First-principles data

- MgTaPtAu in P4mm, No. 99, SL with (m, n) = (3, 3): WC calculated electronic band gap 0.0 eV
- HfTiCo2B6 in Amm2, No. 38, SL with (m, n) = (1, 1): DFT-HSE06 density of states within about 0.4 eV of the Fermi energy 0.126 states/eV per atom
- MoPt2Co in Cmcm, No. 63: SOGGA11 (remark: doubtful: it includes the strain energy of another functional's geometry) enthalpy of formation -0.2 eV per atom
- W6SnPb in Pm-3, 1 + 1 superlattice: AM05 v_t (polycrystal) 2.461 km s⁻¹, Θ_D (elastic) 322.0 K
- LiLaCu2P2 in P-3m1, No. 164: DFT-r2SCAN enthalpy of formation -0.9 eV per atom
- TlInSn2Bi2 in Pm, No. 6, SL with (m, n) = (2, 2): DFT-PBEsol cell volume per atom 28 Å^3/atom
- Sc3BiSbTe in P2/c, No. 13, SL with (m, n) = (2, 2): DFT-HSE06 enthalpy of formation -1.1 eV per atom
- LiCuAl2Se2S2 in P-4, No. 81, SL with (m, n) = (2, 2): PET-OMat-S (machine-learned potential) bulk elastic modulus 55 GPa
- NiIrGe2 in Pmc2_1, No. 26, SL with (m, n) = (1, 1): DFT-r2SCAN density ρ 11.35 g cm⁻³, average nearest-neighbor distance 2.391 Å, lattice parameter a 3.522 Å, lattice parameter b 6.030 Å, cell parameter along the c axis 5.460 Å, average distance between Ni and its 10 nearest neighbours 2.619 Å
- ZrTiTe2 in P-6m2, No. 187, SL with (m, n) = (1, 1): DFT-HSE06 calculated electronic band gap 0.0 eV
- Fe2CoNi4W in P4/mmm, No. 123, SL with (m, n) = (2, 2): DFT-PBEsol density of states within about 0.4 eV of the Fermi energy 0.898 states/eV per atom, spin polarization near E_F -36.14 %, highest spin magnetic moment among all atomic sites 2.661 Bohr magnetons
- NbVC2 in Pmmm, No. 47, SL with (m, n) = (3, 3): DFT-HSE06 enthalpy of formation -0.6 eV per atom
- Ta2WAl in P4/mmm, No. 123: DFT-r2SCAN lattice parameter a 3.338 Å, cell parameter along the c axis 6.036 Å, density ρ 14.14 g cm⁻³, average nearest-neighbor distance 2.797 Å, average distance between Ta and its 14 nearest neighbours 2.986 Å
- Al2PBi in R-3m, No. 166: DFT-PBEsol enthalpy of formation -0.1 eV per atom
- In2GaAlSb4 in Cm, No. 8: LAK direction-averaged hole mass m_h (harmonic mean) 0.096 m0
- Y2SnGe in Amm2, 1 + 1 superlattice: vdW-DF-C09 calculated electronic band gap 0.0 eV
- GaInSeS in P3m1, No. 156: rev-vdW-DF2 enthalpy of formation -0.6 eV per atom
- HfPdNiGa in F-43m, No. 216: DFT-HSE06 density of states within about 0.4 eV of the Fermi energy 0.441 states/eV per atom
- Sr2AgPdAu8 in P-6m2, No. 187, SL with (m, n) = (2, 2): DFT-r2SCAN enthalpy of formation -0.5 eV per atom
- K4Ge4As2SbP in Cm, No. 8: DFT-PBEsol enthalpy of formation -0.3 eV per atom
- Na2GeO3 in Cmc2_1, No. 36: DFT (LDA) cell volume per atom 13 Å^3/atom [observed: volume = 13.83 Å³/atom (diffraction)]
- HfGeO4 in I41/a: DFT-HSE06 median ħω of optical transitions 11.57 eV
- Co6AlGa in P4/nmm, 2 + 2 superlattice: MACE-MPA-0 (machine-learned potential) bulk elastic modulus 172 GPa
- Ba2ZnHgO4 in P2/m, No. 10, SL with (m, n) = (1, 1): DFT-r2SCAN cell volume per atom 23 Å^3/atom
- Cs2PdBiSb in C2/m, 2 + 2 superlattice: DFT-HSE06 cell volume per atom 41 Å^3/atom
- VTe2 in P-3m1: PBEsol+DMFT largest lasting magnetic moment of any d shell in the paramagnetic regime 1.215 Bohr magnetons, maximum equal-time d-shell moment 2.201 Bohr magnetons, quasiparticle mass enhancement 1/Z 2.202
- Mg2RuAg in P4/mmm, No. 123: PET-OMAD-S (machine-learned potential) Voigt–Reuss–Hill shear modulus 50.97 GPa, Young's modulus (Voigt–Reuss–Hill average) 131.0 GPa, stiffness matrix element C11 167.5 GPa, stiffness matrix element C12 53.03 GPa, stiffness matrix element C13 84.85 GPa, stiffness matrix element C33 132.8 GPa
- Mo2C in P-3m1, No. 164: DFT-PBEsol density of states within about 0.4 eV of the Fermi energy 0.515 states/eV per atom, Voigt–Reuss–Hill shear modulus 153.7 GPa, Young's modulus (Voigt–Reuss–Hill average) 391.6 GPa, stiffness matrix element C11 506.0 GPa, stiffness matrix element C12 142.2 GPa, stiffness matrix element C13 203.4 GPa [observed: Mo2C (Pbcn): shear modulus = 139 GPa (ultrasonic pulse-echo); Mo2C (phase not stated): Young's modulus = 534 GPa]
- Li2Cd2Ag in P4/m, No. 83, SL with (m, n) = (1, 1): PET-MAD-S 1.6 (machine-learned potential) bulk elastic modulus 42 GPa
- NbS2H in R3m, No. 160: RPA@r2SCAN enthalpy of formation -1.0 eV per atom
- HfTiPd2Ni2Al2 in P-4m2, 1 + 1 superlattice: DFT-r2SCAN density of states within about 0.4 eV of the Fermi energy 0.629 states/eV per atom
- Sn2Pb2SSeTe2 in R-3m, 4 + 4 superlattice: DFT-r2SCAN density ρ 7.017 g cm⁻³, average nearest-neighbor distance 3.065 Å, lattice parameter a 4.404 Å, cell parameter along the c axis 86.05 Å, average distance between Pb and its 6 nearest neighbours 3.144 Å, average distance between Sn and its 6 nearest neighbours 3.085 Å